First-principles data

formula, space group, system, method, remark, result, lab value
Ga1 N1 V2, "P63/mmc, hexagonal", -, r2SCAN, -, largest atomic moment 0.81 μB; magnetisation 0.00 T; size of the spin polarisation at Fermi level 0.00 %; lead of parallel spins over the best other order -10 meV per magnetic atom, -
Ge1 Mg2 N4 Sn1, "Pc, monoclinic", -, r2SCAN, -, density 4.80 g/cm³; energy above competing phases 6 meV/atom; cohesive energy 4.33 eV/atom, -
NiAs-type CrSb, "P63/mmc, hexagonal", -, r2SCAN, -, shear modulus 49 GPa; Young's modulus 121 GPa, -
Co3 Fe2 Si1, "Cmmm, orthorhombic", -, "PBEsol+DMFT at 600 K with a fixed double counting, paramagnetic", -, paramagnet's gap by DMFT 0.0 eV; largest instantaneous local moment along one axis by DMFT 2.69 μB; paramagnet's largest lasting local moment along one axis by DMFT 2.45 μB, -
Au3PSe4, P-3m1, -, r2SCAN, the crystal is unstable, energy given off on taking up O2 6.90 eV per molecule, -
Ba2 Nb2 O10 Te1, "Pbca, orthorhombic", -, r2SCAN, -, net magnetic moment 0.0 μB per atom, -
Ca1 I4 Li2, "C2/m, monoclinic", -, HSE06, -, calculated least direct gap 5.11 eV; calculated band gap with spin-orbit coupling 4.62 eV, -
Ag2 Be1 Se4 Sn1, "I-42m, tetragonal", -, r2SCAN+rVV10, -, shear modulus 17 GPa; Young's modulus 47 GPa, -
Co5 Ga1 Mn6, "P3m1, trigonal", -, r2SCAN, -, density 8.05 g/cm³; energy above competing phases 41 meV/atom; cohesive energy 4.00 eV/atom; states at Fermi level 0.44 per eV per atom, -
Ga1 Te2 Tl1, "I4/mcm, tetragonal", -, AFQMC on the volume (with the RPA's size correction), -, bulk modulus by AFQMC 28.3 GPa; volume by AFQMC 30.67 Å³ per atom; correction by AFQMC to the volume -3.4 %, volume = 30.48 Å³/atom (diffraction)
O3 Sr1 Zn2, "Immm, orthorhombic", -, r2SCAN+rVV10, -, volume 12 Å³ per atom, -
thortveitite-type Sc2Ge2O7, -, -, r2SCAN, -, calculated band gap 5.1 eV, -
Al2 O5 V1, "C2/c, monoclinic", (11-2) slab, r2SCAN, -, surface energy 1.3 J/m², -
Hf3 N4, "Pnma, orthorhombic", -, r2SCAN+rVV10, -, formation energy -1.9 eV per atom, -
α-ZnP2O6, -, -, HSE06, -, calculated band gap 7.2 eV, -
Ag1 Al1 Te4 Zn2, "I-42m, tetragonal", -, HSE06, -, calculated least direct gap 2.01 eV, -